DFT results

Zr$_2$SnTiTe$_8$ (C2/m) / r2SCAN+D3(BJ) / volume: 31.5 Å³/atom
Ba$_2$Cu$_2$HfS$_5$ (C2/m) / hybrid DFT (HSE06) / calculated widest gap near the Fermi level: 1.065 eV / calculated gap between filled and empty levels: 1.065 eV
Y$_2$ScIrGa$_3$Sn$_2$ (Amm2) / PET-MAD-S 1.6 (machine-learned potential) / shear modulus (Hill average): 43.17 GPa / Young's modulus (Hill average): 108.6 GPa / highest zone-centre vibration of the computed cell: 224.2 cm⁻¹ / Poisson's ratio (Hill average): 0.258 / longitudinal speed of sound in a polycrystal: 4.185 km/s / transverse speed of sound in a polycrystal: 2.391 km/s
MgLa$_3$Al$_2$ (P4/mmm), Ni at the Al position, 1 of 8 replaced / DFT-LDA / density of states within about 0.4 eV of the Fermi level: 0.856 states/eV per atom
Ca$_4$SnGeTe$_6$ (C2/m) / DFT (PBEsol) (remark: doubtful: the cell and its end members may not have kept one structure) / energy of mixing from Ca2SnTe3 and Ca2GeTe3 in the Immm structure: 0.351 meV/atom
In$_2$Ga$_3$Al$_3$Sb$_8$ (P1), neutral Ga-on-In antisite (site 1 of 2), 32-atom host supercell, chemical potentials taken from the elemental phases / SCAN (remark: doubtful: it includes the strain energy of another functional's geometry) / formation energy: 0.05 eV
Mo$_4$N$_3$ (Imm2), O at the N position (site 2 of 2), 6.67% O-doped / DFT (PBEsol) / density of states within about 0.4 eV of the Fermi level: 0.448 states/eV per atom
Sn$_2$S$_3$Te (C2/m), two-dimensional crystal, 1-layer-thick film / rVV10 / electron affinity: 5.58 eV
Ta$_2$Co$_2$Al (P4/mbm), (100) slab, film 13.6 angstroms in thickness / AM05 / density of states within about 0.2 eV of the Fermi level: 0.773 states/eV per atom
Mo$_2$C (P-31m), Si at the C position (site 1 of 2), 1 of 9 replaced / hybrid DFT (HSE06) / substitution energy: 2.82 eV
LaPtPdIn (R3m), (11-20) slab, film 4.6 angstroms in thickness / hybrid DFT (HSE06) / calculated band gap: 0.00 eV
LaPt$_4$CuGa$_2$ (R-3m), Si at the Ga position, 1 of 8 replaced / MS-PBEl / density of states within about 0.4 eV of the Fermi level: 0.391 states/eV per atom
NbPtGe (Pnma), (010) surface, 9.8 Å film / r2SCAN+SOC / calculated band gap: 0.00 eV; vs lab value: bulk NbPtGe (Pnma): band gap = 0 eV (metallic, no gap)
SrMg$_5$Te$_6$ (C2/m) / AM05 / calculated band gap: 0.88 eV
Cs$_2$Ba$_3$Cu$_2$Sb$_2$S$_{10}$ (P-1), P at the S position (site 1 of 5), 1 of 20 replaced / hybrid DFT (HSE06) / calculated widest gap near the Fermi level: 1.198 eV / calculated gap between filled and empty levels: 1.041 eV / net spin moment of the cell: 1 μB / largest spin moment on one atom: 0.268 μB
γ-H$_4$NBr / HSE06+D3 (remark: doubtful) / hole mass (harmonic mean over directions): 1.287 m_e